We ran r2SCAN meta-GGA on tetragonal ZnGaAlO4 [P4_322, #95] and found that its calculated Eg is 3.95 eV. We ran HSE06 hybrid DFT on HgCdAsI [Pmma] and found that its calculated Eg is 1.91 eV. We ran HSE06 hybrid DFT on SrCa2P2 [P-3m1] and found that its calculated Eg is 2.32 eV. We ran HSE06 hybrid DFT on Hg2CdSe3 [Cc] and found that its calculated Eg is 0.35 eV. We ran r2SCAN+rVV10 on ZnIn2SnO6 [Ibca] and found that its calculated Eg is 1.45 eV. We ran r2SCAN meta-GGA on tetragonal Mn3Al [I4/mmm, #139] and found that its calculated Eg is 0.00 eV. When Ca16Bi31AsO64 [Cm] is calculated with HSE06 hybrid DFT, the calculated Eg is 2.82 eV. We ran HSE06 hybrid DFT on triclinic Y11MoF36 [P1, #1] and found that its calculated Eg is 3.98 eV. When Bi2Ti4O11 (monoclinic, C2/c) is measured, the optical gap is 3.24 eV (powder, UV-Vis diffuse reflectance). When β-bismuth tetratitanate is calculated with HSE06 hybrid DFT, the calculated Eg is 3.57 eV. Experimentally, Sr2Mg(BO3)2 (C2/m) has an optical gap of 7.21 eV (single crystal, UV cut-off edge in transmission). We ran DD-RSH-CAM with spin-orbit coupling on monoclinic Sr2Mg(BO3)2 [C2/m, #12] and found that its calculated Eg is 8.61 eV. When Zn16Si8O31Te [P1] is calculated with r2SCANh, the calculated Eg is 2.39 eV. We ran HSE06 hybrid DFT on Ruddlesden-Popper dibarium stannate [I4/mmm, #139] and found that its calculated Eg is 4.46 eV. We ran DD-r2SCANH on cubic Sc2Ti2O7 [Fd-3m, #227] and found that its calculated Eg is 4.31 eV. We ran r2SCANh on triclinic Sc4Nb3Sb(PO4)8(SO4)4 [P1, #1] and found that its calculated Eg is 4.00 eV. When eta-trimanganese dinitride is calculated with r2SCAN meta-GGA, the calculated Eg is 0.00 eV. We ran HSE06 hybrid DFT on monoclinic HfGe2O6 [C2/c, #15] and found that its calculated Eg is 5.97 eV.